Computed values

At the PBEsol+DMFT level, A15 Nb$_3$Au shows a maximum long-time d-shell magnetic moment in the paramagnetic phase of 0.201 μB, a largest instantaneous d-shell moment m$_{inst}$ of 1.757 μB and a mass enhancement m*/m of 1.164.
Experiment gives unstrained Y2O3 (Ia-3) a band gap of 5.6 eV (approximate value). According to DD-r2SCANH, A-type Y$_2$O$_3$ (under biaxial strain of +0.8% in the (0001) plane) has a calculated E$_g$ of 6.72 eV.
According to HSE, CaNiAlSi2 (I-4m2) has a formation enthalpy of -0.51 eV/atom.
At the Stillinger-Weber (force field) level, Cd$_2$HgZnS$_4$ (Amm2) shows an atomic volume of 23.6 Å³ per atom.
According to AM05, CsO2F2 (C2/m) (remark: doubtful: the average over energy may be far from the value at the Fermi level itself, and can even change the other way) has an average DOS within approximately ±0.2 eV of the Fermi level of 1.088 states/eV per atom.
According to HSE, ZnSiAs$_2$ (R3m) (at 3 GPa) has an atomic volume of 21.1 Å³ per atom.
According to HSE03, Rh2Cu3 (R-3m) (+1.5% biaxial strain in the (0001) plane, other dimensions held) has a calculated E$_g$ of 0.00 eV.
According to PET-OMat-S (machine-learned potential), SnSiGe$_2$ (P3m1) (+3% [1-100] uniaxial strain) (remark: without LO-TO splitting) has a highest phonon wavenumber at q = 0 (without LO–TO splitting) of 368 cm-1.
At the HSE level, Ti$_3$Ir$_2$Pt (P4/mmm) shows an elastic stiffness coefficient c$_{33}$ of 388.3 GPa, an elastic stiffness coefficient c$_{44}$ of 88.44 GPa, a ν$_{VRH}$ of 0.327, a v$_L$ (polycrystal) of 5.226 km s⁻¹, a polycrystalline shear wave velocity of 2.653 km s⁻¹ and a Debye temperature from elastic constants of 359.5 K.
At the GGA-PBEsol level, Pb$_2$CdSnSe$_4$ (R3m) (+0.8% [0001] uniaxial strain) (remark: without LO-TO splitting) shows a highest phonon wavenumber at q = 0 (without LO–TO splitting) of 157 cm-1.
At the DFT-LDA level, Ba$_2$GaTaO$_6$ (Fm-3m) shows a calculated minimum direct band gap of 3.886 eV.
According to HISS, CdMg$_3$S$_2$Te$_2$ (Pm) (under biaxial strain of +0.75% in the (001) plane) has a calculated E$_g$ of 2.25 eV.
At the r²SCAN level, Cs$_3$SO$_4$Cl (P-43m) shows a formation enthalpy of -1.95 eV/atom.
At the PET-MAD-S 1.6 (machine-learned potential) level, CdLa3O (Pm-3m) (+2% uniaxial strain along [110], other dimensions held) (remark: without LO-TO splitting) shows a highest phonon wavenumber at q = 0 (without LO–TO splitting) of 314 cm-1.
At the GGA-PBEsol level, MgLa$_2$ (Cmcm) (remark: without LO-TO splitting) shows a highest phonon wavenumber at q = 0 (without LO–TO splitting) of 194 cm-1.
At the GGA-PBEsol level, ZnMnP (P4/nmm) (remark: doubtful: it relaxed to a cell whose proportions differ from the given one's by over 8%) shows a polycrystalline shear wave velocity of 3.343 km s⁻¹ and a Debye temperature from elastic constants of 475.3 K.
Measurements on unstrained WP (Pnma) find a volume of 14.39 Å³/atom (diffraction). At the r2SCAN+SOC level, MnP-type WP (Pnma) (-1% uniaxial strain along [100]) shows an atomic volume of 14.5 Å³ per atom.
At the GGA-PBEsol level, Sr$_3$Al$_2$S$_6$ (I4/mmm) shows a formation enthalpy of -1.64 eV/atom.
According to MACE-MPA-0 (machine-learned potential), TiMo$_2$Mn (F-43m) has a lowest zone-center optical phonon frequency (negative if imaginary) of 187.4 cm-1.
According to HSE12s, MoRu$_3$Ge$_2$ (P4/mmm) (remark: without LO-TO splitting) has a highest phonon wavenumber at q = 0 (without LO–TO splitting) of 281 cm-1.
At the HISS level, LiAgGa$_2$Se$_4$ (I-4) shows a harmonic mean of the directional hole effective masses of 0.504 mₑ, a Hill shear modulus of 21.15 GPa, a Young's modulus (Voigt–Reuss–Hill average) of 55.51 GPa, a highest Gamma-point phonon wavenumber of the calculated cell of 327.6 cm-1, a formation energy referenced to the I-42d phases of AgGaSe$_2$ and LiGaSe$_2$ of -1.226 meV atom⁻¹ and a ν$_{VRH}$ of 0.312.
At the MVS level, In$_2$Ga$_2$NSb$_3$ (P3m1) (+1.2% [11-20]/[0001] shear strain) shows an average DOS within approximately ±0.2 eV of the Fermi level of 0.108 states/eV per atom.
According to GGA-PBEsol, SrNiAuCd (R3m) has an atomic volume of 22.8 Å³ per atom.
According to r²SCAN, Al$_5$C$_3$N (P6$_3$mc) (under biaxial strain of +3% in the (10-10) plane) has an E$_{strain}$ of 23.23 meV atom⁻¹ and an avg. in-plane stress (+ = tension) of 10.50 GPa.